First-principles data

Q: What does r²SCAN give for Mo2LaGe2C in P4/mmm (remark: without LO-TO splitting)?
A: The highest Γ-point phonon frequency is 484 cm⁻¹.

Task: estimate the SCAN result for MgZnPoTe in Cc.
Answer: effective mass of electrons 0.09 m_0

Q: What does r²SCAN give for RuLa2NaO6 in C2/m (remark: not the ground state)?
A: The magnetic moment per atom is 0.30 μ_B/atom.

Q: What does PBEsol give for MnSr2O2Cl2 in I4/mmm?
A: The formation energy is -2.31 eV per atom.

Task: estimate the r²SCAN result for Li2LaScTe4 in P2/m.
Answer: ρ 5.029 g/cm^3, mean distance to the closest neighbouring atom 3.026 angstrom, lattice parameter along the a axis 7.481 angstrom, unit-cell edge length b 4.367 angstrom, c-axis length 7.595 angstrom and lattice angle β of the conventional cell 109.6 degrees

Task: estimate the optB88-vdW result for CuZnHf2 in P4/mmm.
Answer: density of states within about 0.2 eV of the Fermi energy 1.078 states/eV per atom and average Fermi velocity 2.255 10⁵ m/s

Task: estimate the TPSS result for Mg2Si in P-62m (remark: doubtful: it includes the strain energy of another functional's geometry).
Answer: formation energy -0.13 eV per atom
As measured, Mg2Si (Fm-3m) has a formation enthalpy of -67 kJ/mol.

Task: estimate the rVV10 result for ZrSe2I2 in C2/m.
Answer: atomic volume 32.9 Å^3/atom

Task: estimate the r²SCAN result for InCu2Au in Pmmm (in the unit cell of AuAg2In).
Answer: mean distance to the closest neighbouring atom 2.903 angstrom and average distance from the Cu site to its 12 nearest neighbors 2.964 angstrom

Task: estimate the LDA result for MnAg2SiS3Se in Cm (remark: doubtful: the gap is so narrow that the bands may be inverted).
Answer: hole effective mass (harmonic mean over directions) 0.967 m_0

Task: estimate the HSE06 result for YSbO2F2 in P-4m2.
Answer: E_onset (α = 10 μm⁻¹) 4.248 eV, R at 589 nm 13.83 %, refractive index at a wavelength of 589 nm 2.184, k at 589 nm 0.000, refractive index at a wavelength of 193 nm 1.909 and k at 193 nm 0.526

Q: What does PBEsol give for Mg2RbCsSb2 in P4mm?
A: The hole effective mass (harmonic mean over directions) is 0.467 m_0, the arithmetic mean of the Voigt and Reuss shear moduli is 12.64 GPa, the VRH Young's modulus is 31.39 GPa, the single-crystal elastic constant C11 is 49.46 GPa and the single-crystal elastic constant C12 is 7.06 GPa.